With MS-PBEl, we obtain for MoCl3 in Pm-3m (at 0.5 GPa) a V/N of 27.4 Å³ per atom. In experiments on MoCl3 (C2/c) at ambient pressure, the volume is 22.32 Å³/atom (diffraction).
Calculations on CoNiAl2 in P4/mmm with PBEsol yield a formation energy of -0.63 eV per atom.
Calculations on Zr2BiAs in R-3m with r2SCAN yield an a of 3.983 Å, a c-axis lattice parameter of 20.38 Å, a mass density of 8.299 g cm⁻³ and an average distance from each atom to its closest neighbor of 2.777 Å.
With PET-OMat-S (machine-learned potential), we obtain for cubic CGeY3 in Pm-3m a lowest optical phonon frequency at Γ (imaginary shown as negative) of 88.02 cm⁻¹.
With LDA, we obtain for monoclinic PbS6SnSr4 in C2/m a V/N of 25.4 Å³ per atom.
Calculations on Nb5IrGa2 in I4/mmm with r2SCAN yield a formation energy of -0.24 eV per atom.
With PBEsol, we obtain for L21-AlNi2Ti ((001) in-plane biaxial strain of -0.8%) a DOS near EF (about ±0.2 eV) of 0.850 states/eV per atom, a mean Fermi velocity ⟨vF⟩ of 2.975 10⁵ m/s, a strain energy per atom of 1.054 meV atom⁻¹ and an average in-plane stress (tensile positive) of -1.423 GPa.
With TASK, we obtain for cubic SrO (strontium monoxide) in Pm-3m (pressure: 15 GPa) a hole effective mass (harmonic mean over directions) of 0.890 mₑ.
Calculations on monoclinic ScO2 (scandium dioxide) in C2/m ((001) in-plane biaxial strain of +1.2%) with PBEsol yield a me* of 1.61 mₑ.
Calculations on tetragonal GeInMg2Sr in I4mm with PBEsol (remark: doubtful: the average over energy may be far from the value at the Fermi level itself, and can even change the other way) yield a DOS near EF (about ±0.4 eV) of 0.337 states/eV per atom.
Calculations on rhombohedral ordered Cd0.25Zn0.75Se0.5Te0.5 in R3m with HSE06 yield a computed E_gap of 0.00 eV.
Calculations on hexagonal HfSbTi in P-62m with TPSS yield a DOS near EF (about ±0.2 eV) of 1.190 states/eV per atom.
With PBEsol, we obtain for MgCdCoAs2O8 in P1 (+1.6% biaxial strain in the (001) plane, other dimensions held) a magnetization M of 0.23 Bohr magnetons per atom.
Calculations on cubic AgAuTa6 in Pm-3 with PET-MAD-S 1.6 (machine-learned potential) yield a speed of sound (longitudinal, polycrystalline) of 3.886 km s⁻¹, a polycrystalline transverse sound velocity of 1.851 km s⁻¹ and a Debye temperature from elastic wave velocities of 237.6 K.
Calculations on orthorhombic Cu6S5Se in C222 with LDA (remark: doubtful: it includes the strain energy of another functional's geometry) yield a formation energy of -0.30 eV per atom.
With r2SCAN, we obtain for orthorhombic ordered PbSe0.5S1.5 in Pma2 (remark: doubtful: the gap is so narrow that the bands may be inverted) a me* of 0.16 mₑ.